Calculated properties

monoclinic RbP2N3Se in P21 by r2SCAN+rVV10 → net magnetic moment μ 0.00 μ_B/atom
monoclinic LaNiReO6 in P21/m by GGA-PBEsol → maximum on-site magnetic moment 1.45 μB, μ_0M_s 0.00 T, E(lowest non-FM order) − E(FM) -17 meV per magnetic atom
trigonal RbBiCd2Se4 in P-3m1 by a Pourbaix diagram (r2SCAN, with tabulated energies of ions and oxides) → highest atomic fraction in aqueous or gaseous species (excluding O and H atoms) at pH 7 over the potential range −0.7 to 0.7 V 81 %, volume ratio of oxygen-containing solid products to the parent phase at its least stable potential between −0.7 and 0.7 V at pH 7 0.3, largest thermodynamic driving force for aqueous decomposition at pH 7 over the −0.7 to 0.7 V potential window 0.52 eV atom⁻¹
trigonal Mg3O(CN2)2 in P-3m1 by r²SCAN → net magnetic moment μ 0.00 μ_B/atom
monoclinic TaOsIrSi in C2/m by r²SCAN → average volume per atom 14.7 A^3/atom
cubic K2LiCoH6 in Fm-3m by HSE06 → calculated direct band gap 4.11 eV, volumetric mass density 2.23 g/cm3
rhombohedral K5Ni2F12 in R3m by r2SCAN+U → net magnetic moment μ 0.16 μ_B/atom
orthorhombic ordered Au3I0.5Br1.5 in Cmcm by r²SCAN → ΔHf -0.08 eV atom⁻¹
hexagonal BaSb in P63/mmc by r2SCAN+rVV10 → ΔHf -1.18 eV atom⁻¹
rhombohedral Li3TlHg2Te4 in R3m by r²SCAN → ΔHf -0.67 eV atom⁻¹
hexagonal Ba2Mn2Sb2O in P63/mmc by r²SCAN → volumetric mass density 5.54 g/cm3, energy above the lowest-energy combination of other phases -45 meV per atom, atomisation energy per atom 4.02 eV atom⁻¹
orthorhombic Tl2MnTe2 in Ibam by r2SCAN+rVV10 → volumetric mass density 7.19 g/cm3, atomisation energy per atom 3.06 eV atom⁻¹
CaAlTaO5 in C2/c by GGA-PBE → net magnetic moment μ 0.00 μ_B/atom
hexagonal ZrNiGa in P-62m by r²SCAN → volumetric mass density 7.82 g/cm3, energy above the lowest-energy combination of other phases -45 meV per atom, atomisation energy per atom 5.09 eV atom⁻¹, DOS at the Fermi level 0.29 per eV per atom
trigonal Pt2ZrSe6 in P-31m by r2SCAN+rVV10 → ΔHf -0.72 eV atom⁻¹
hexagonal caesium oxide in P-62m by GGA-PBE → average volume per atom 32.6 A^3/atom; vs measured: Cs2O (R-3m): volume = 33.10 Å³/atom (diffraction)